DFT results

TaNi5Te2 (I4/mmm) | r2SCAN meta-GGA | shear modulus μ 28 GPa | E-modulus 67 GPa
BiGa2O3F3 (P31m) | r2SCAN+rVV10 | theoretical min. direct gap 4.79 eV
Sc15HfO24 (R-3) | r2SCAN meta-GGA | theoretical density 4.29 g/cc | energy above the lowest-energy combination of other phases 22 meV/atom | cohesive energy E_c 7.18 eV atom⁻¹ | N(E_F) 0.21 per eV per atom
LiCaCd3InO6 (C2) | HSE06 hybrid DFT | theoretical band gap 2.53 eV
LiAg5Br6 (P3m1) | r2SCAN+D4 | theoretical density 5.14 g/cc | energy above the lowest-energy combination of other phases 68 meV/atom
αII-VO(PO4) | r2SCAN+D4 | atomic volume 11.1 Å3/atom; vs observed: VO(PO4) (Pnma): volume = 11.87 Å³/atom (diffraction)
Ti3Nb2WO14(001) (P2_1/m) | r2SCAN+rVV10 | ionization energy (IE) calculated with a semilocal XC functional 9.01 eV | E_vac − E_CBM (semilocal DFT) 7.39 eV
KAg(CN)2 (P-31c) | HSE06 hybrid DFT | theoretical band gap 4.06 eV
Cs5Sc2Te4 (P-3m1) | r2SCAN+rVV10 | atomic volume 48.0 Å3/atom
TiBe8Ge7P16 (P-4) | r2SCANh | theoretical band gap with SOC 1.40 eV | theoretical density 3.33 g/cc | energy above the lowest-energy combination of other phases 56 meV/atom
ThTc4Ge2 (Pnnm) | r2SCAN meta-GGA | net magnetic moment μ 0.00 μB per atom
antiperovskite La3InO (Pm-3m) | r2SCAN+rVV10 | K_0 73 GPa
RaLaTi2O6 (Pm-3m) | r2SCAN+rVV10 | atomic volume 12.6 Å3/atom
MgSi4C4O (P3m1) | r2SCAN+rVV10 | shear modulus μ 180 GPa | E-modulus 421 GPa
Os4ZnAl6Si (P21) | r2SCAN meta-GGA | K_0 210 GPa
WB2(20-25) (R-3m) | r2SCAN meta-GGA | E_surf 3.52 J/m2